Calculated properties

| Compound | Space group | Case | Theory | Remark | Result | observed |
|---|---|---|---|---|---|---|
| CdSnZn₂Te₄ | I-4 | - | vdW-DF-cx | without LO-TO splitting | highest zone-center phonon 186 cm⁻¹ | - |
| LaScGa₂ | P4/mmm | - | mBEEF | - | volume 22 Å³ per atom | - |
| CrF₆ | R-3 | - | r²SCAN+rVV10 | without LO-TO splitting | highest zone-center phonon 724 cm⁻¹ | - |
| TiTeSe | Cm | - | HSE06+D3(BJ) | - | density of states within about 0.4 eV of the Fermi level 0.257 states/eV per atom; energy of mixing from TiTe2 and TiSe2 in the P-3m1 structure 16.18 meV/atom | - |
| NbIrCo | P6₃/mmc | +1.2% uniaxial strain along [11-20] | r²SCAN | - | volume 14 Å³ per atom | - |
| ScCd2 | P6/mmm | - | BEEF-vdW | - | density of states within about 0.2 eV of the Fermi level 0.803 states/eV per atom; mean Fermi velocity 4.625 10⁵ m/s; shear modulus (Hill average) 30.78 GPa; Young's modulus (Hill average) 78.54 GPa; elastic constant C11 115.7 GPa; elastic constant C12 40.53 GPa | - |
| defect chalcopyrite HgAl₂Te₄ | - | - | PET-OMAD-S (machine-learned potential) | - | volume 32 Å³ per atom | - |
| Cd₃Hg₃Se₂Te₄ | C222 | - | Stillinger-Weber (force field) | - | bulk modulus 45 GPa | - |
| HgInGaTe₄ | I-4 | - | TASK | - | hole mass (harmonic mean over directions) 0.227 m_e | - |
| Be₂HgZnTe₄ | P3m1 | - | MGGAC | - | hole mass (harmonic mean over directions) 0.393 m_e | - |
| Co₅Al₄Ge | P4/mmm | - | MACE-MPA-0 (machine-learned potential) | - | lowest optical phonon at the zone centre (negative if imaginary) 92.96 cm⁻¹ | - |
| ordered Mg₀.₂₅Zn₀.₇₅S | P3m1 | on the lattice of MgCd3S4 | HSE | without LO-TO splitting | highest zone-center phonon 314 cm⁻¹ | - |
| TiRh₄Zn₂Al | P4/mmm | - | PET-OMat-S (machine-learned potential) | - | shear modulus (Hill average) 88.11 GPa; Young's modulus (Hill average) 228.2 GPa; elastic constant C11 306.7 GPa; elastic constant C12 111.6 GPa; elastic constant C13 136.9 GPa; elastic constant C33 286.9 GPa | - |
| Ca₂AgZn₃ | R-3m | - | r²SCAN | - | density of states within about 0.2 eV of the Fermi level 0.470 states/eV per atom; Drude plasma energy (mean over directions) 5.828 eV; Drude plasma energy (in the basal plane) 6.139 eV; Drude plasma energy (along c) 5.151 eV; resistivity times mean free path, ρλ (mean over directions) 11.98 10⁻¹⁶ Ω m²; resistivity times mean free path, ρλ (in the basal plane) 10.66 10⁻¹⁶ Ω m² | - |
| alpha-quartz SiO2 | P3221 | +1% uniaxial strain along [0001] | HSE06+BSE | - | binding energy of the lowest direct exciton 1.156 eV; refractive index at 589 nm with excitons 1.599 | unstrained SiO2 (quartz, P3121): refractive index = 1.5442 (at 589 nm, 293 K); unstrained SiO2 (α-quartz, P3121): exciton binding energy = 0.6 eV (single crystal, approximate, absorption edge minus first exciton peak) |
| K2SF6 | Fm-3m | - | HSE | - | theoretical band gap 5.1 eV | - |
| Mg₃HgS₂Te₂ | P3m1 | - | optB88-vdW | - | electron effective mass 0.12 electron masses | - |
| Ag₃NbS₂TeSe | Cm | +2% biaxial strain in the (001) plane, other dimensions held | r²SCAN | - | energy relative to the unstrained cell 4.207 meV/atom; mean in-plane stress, positive in tension 1.091 GPa | - |
| 2H-MoTe2 | P63/mmc | +4.5% shear strain between [1-100] and [0001] | r²SCAN+rVV10 | - | mean distance to the nearest neighbour 2.717 Å; shortest distance from Mo to its first shell of neighbours 2.716 Å; longest distance from Mo to its first shell of neighbours 2.725 Å | - |
| Mg₂Cd₃Se₂S₃ | Cm | - | AM05 | doubtful: it includes the strain energy of another functional's geometry | energy of mixing from Mg2Cd3Se5 and Mg2Cd3S5 in the Cm structure 3.279 meV/atom | - |
| Ir₄BiSb₃P₄ | P1 | - | GGA-PBEsol | - | transverse speed of sound in a polycrystal 3.008 km/s; elastic Debye temperature 374.6 K | - |
| La2SeSHF | P3m1 | 1 + 1 superlattice | r²SCAN | - | static dielectric constant 17 | - |
| BeS | P-3m1 | -3% biaxial strain in the (0001) plane | SevenNet-0+D3(BJ) (machine-learned potential) | - | volume 15 Å³ per atom | - |
| In₃PAsSb | Cm | - | r²SCAN | - | formation energy -0.3 eV per atom | - |
| SrAg₂GeS₄ | I222 | - | WC | - | theoretical smallest direct gap 0.641 eV | - |
| KRbS | P6₃/mmc | - | HSE | - | theoretical band gap 2.8 eV | - |
| Ti₂As | P4/nmm | - | mBEEF | - | density of states within about 0.2 eV of the Fermi level 0.698 states/eV per atom | - |
| Na₂HgBr₂Cl₂ | Cmmm | - | r²SCAN | - | density 4.203 g/cm³; mean distance to the nearest neighbour 2.796 Å; lattice constant a 7.852 Å; lattice constant b 12.08 Å; lattice constant c 3.975 Å; mean distance from Br to its 4 nearest neighbours 2.905 Å | - |
| VNi2Ga | Fm-3m | - | HSE12s | - | volume 12 Å³ per atom | volume = 12.23 Å³/atom (diffraction) |
| AgZn2InO4 | I-42m | -3% uniaxial strain along [110] | LDA | - | energy relative to the unstrained cell 2.560 meV/atom; uniaxial stress, positive in tension -2.044 GPa | - |
| B₂NP | P-4m2 | +3% biaxial strain in the (110) plane, other dimensions held | GFN1-xTB (tight binding) | without LO-TO splitting | highest zone-center phonon 887 cm⁻¹ | - |
| Al₂S₃ | Cm | - | rVV10 | - | highest zone-centre vibration of the computed cell 517.6 cm⁻¹ | - |